* sulfur dibromide in No. 148: r2SCAN+D4 formation enthalpy 0.0 eV atom⁻¹
* Hf3TaC4 in No. 221: r2SCAN volume 12 Å³/atom
* KCo2F6 in Cm: r2SCAN+U volume 15 Å³/atom
* beryllium molybdate in No. 82: r2SCAN+U net magnetic moment μ 0.0 μB per atom
* RbLaSe2 in R-3m: r2SCAN+rVV10 volume 34 Å³/atom; vs experiment: volume 33.60 Å³/atom (153 K, diffraction)
* PdBe2 in No. 70: r2SCAN theoretical band gap 0.0 eV
* CaGdReO6 in No. 21: r2SCAN maximum on-site magnetic moment 6.82 μ_B, saturation magnetization 0.00 T, magnetic energy difference ΔE = E_other − E_FM (lowest-energy other order) -4 meV per magnetic atom
* BeBr2 in Pca21: HSE06+D3 net magnetic moment μ 0.0 μB per atom
* Sr2ZrNbO6 in No. 14, bands: r2scan, kelvin: 600: r2SCAN+DMFT on the frontier bands at 600 K, paramagnetic PM-phase bandgap E_g with the frontier bands treated in DMFT 0.0 eV, long-lived local moment along one axis from paramagnetic DMFT on the frontier bands 0.5 μ_B
* Li3BeF5 in No. 162: r2SCAN volume 10 Å³/atom
* Na2LaFeO6 in P21/m: r2SCAN+U mass loss as O2 in the first decomposition step 4.8 %
* Zn2Fe2S5 in P1: r2SCAN theoretical min. direct gap 0.86 eV